DFT results

Task: estimate the r2SCAN-L result for Cu₆Zn₂N in No. 225.
Answer: V/N 11.9 A^3/atom

Task: estimate the PET-OMAD-S (machine-learned potential) result for BaYAgTe₃ in No. 63.
Answer: V/N 31.1 A^3/atom
As measured, it has a volume of 31.42 Å³/atom (diffraction).

Q: What does DFT-LDA give for CaS₂ in No. 140?
A: The V/N is 19.5 A^3/atom.

Q: What does TM give for WNi4Cu in F-43m?
A: The V/N is 11.4 A^3/atom.

Q: What does GFN1-xTB (tight binding) give for GaAl₂P₃ in No. 20?
A: The V/N is 21.8 A^3/atom.

Q: What does DFT-LDA give for NaIn₂GaBr₄ in No. 10?
A: The V/N is 28.9 A^3/atom.

Q: What does PET-OMat-S (machine-learned potential) give for La2AgCu in P4/mmm?
A: The V/N is 26.2 A^3/atom.

Q: What does MACE-MPA-0+D3(BJ) (machine-learned potential) give for chalcopyrite AgAlS₂ (pressurized to 1 GPa)?
A: The V/N is 20.6 A^3/atom.
Experimentally, AgAlS2 (I-42d) at ambient pressure has a volume of 20.80 Å³/atom (diffraction).

Task: estimate the SCAN+rVV10 result for In₂AlP₂Sb in No. 156.
Answer: V/N 26.4 A^3/atom

Q: What does r²SCAN give for Ba2CaZnC4O12 in Pm?
A: The V/N is 12.6 A^3/atom.

Task: estimate the GGA-PBEsol result for YHf₂Rh₃ in No. 123.
Answer: V/N 17.9 A^3/atom

Q: What does GGA-PBEsol give for BiP3 in R3?
A: The V/N is 23.1 A^3/atom.

Task: estimate the GGA-PBEsol result for Ga₂AlN₂P in No. 44.
Answer: V/N 13.7 A^3/atom

Task: estimate the r²SCAN result for V2Ni in Fmmm (+1% biaxial strain in the (010) plane).
Answer: V/N 12.2 A^3/atom

Task: estimate the r²SCAN result for Ta₃P₅ in No. 63 (under biaxial strain of +1.5% in the (010) plane).
Answer: V/N 19.3 A^3/atom

Task: estimate the GGA-PBEsol result for full-Heusler MnCo₂Al (under biaxial strain of +1.2% in the (111) plane).
Answer: V/N 11.3 A^3/atom

Task: estimate the PBEsol+D3(BJ) result for Cs₂InSb in No. 38.
Answer: V/N 43.8 A^3/atom

Task: estimate the PET-OMat-S (machine-learned potential) result for CoNiZn₂ in No. 123.
Answer: V/N 11.9 A^3/atom

Task: estimate the HSE result for Bi₂O₂S in No. 58 (-0.5% uniaxial deformation along [001]).
Answer: V/N 17.9 A^3/atom

Q: What does rVV10 give for Sn₂TiSe₄Te₂ in No. 12 (pressurized to 4.5 GPa)?
A: The V/N is 25.4 A^3/atom.

Q: What does PET-OMat-S (machine-learned potential) give for YScAlN3 in P3m1 (-1% uniaxial strain along [0001])?
A: The V/N is 11.5 A^3/atom.

Q: What does PET-OMat-S (machine-learned potential) give for Mg₃Y₃ZnSi₂ in No. 189?
A: The V/N is 21.7 A^3/atom.

Task: estimate the GGA-PBEsol result for TiIr₃ in No. 194.
Answer: V/N 14.1 A^3/atom
As measured, TiIr3 (Pm-3m) has a volume of 14.36 Å³/atom (diffraction).

Task: estimate the vdW-DF2 result for SnSc4Se7 in P-3m1.
Answer: V/N 27.3 A^3/atom